DFT results

- Nd2Zr2O7 (neodymium zirconium oxide) (Fd-3m): r²SCAN+D3 formation energy -3.78 eV per atom [experimental value: formation enthalpy = -967.24 kcal/mol (298 K)]
- beta-PdH: r²SCAN0 formation energy -0.14 eV per atom
- Lu-Au compound LuAu2 (I4/mmm): r2SCAN formation energy -0.90 eV per atom
- K4Ge(P2S6)2 (C2/c): revPBE+D3 formation energy -0.72 eV per atom
- portlandite (Ca(OH)2): r2SCAN formation energy -2.02 eV per atom [experimental value: formation enthalpy = -986.09 kJ/mol, or -2.044 eV/atom (portlandite, 298 K)]
- rutile ZnF2: r²SCAN+D3 formation energy -2.59 eV per atom [experimental value: formation enthalpy = -764.4 kJ/mol (298 K, fluorine bomb calorimetry)]
- RbC8 (rubidium carbide) (Fddd): optB88-vdW formation energy -0.05 eV per atom [experimental value: formation enthalpy = -48.5 kJ/mol (from graphite and excess metal)]
- NaCl-type TbN: revPBE formation energy -1.49 eV per atom [experimental value: formation enthalpy = -350 kJ/mol (powder, 298 K, oxide melt solution calorimetry)]
- Eu3In2P4 (Pnnm): optB86b-vdW formation energy -0.92 eV per atom
- ZnSO4·7H2O (P212121): r²SCAN+rVV10 formation energy -1.20 eV per atom [experimental value: formation enthalpy = -735.6 kcal/mol for ZnSO4(H2O)7, or -1.181 eV/atom (goslarite, 298 K)]
- AsSeI (P21/c): BLYP (remark: it relaxed far from the starting structure) formation energy -0.16 eV per atom
- NbI5 (P-1): MS2 formation energy -0.41 eV per atom [experimental value: NbI5 (phase not stated): formation enthalpy = -0.464 eV/atom (298 K)]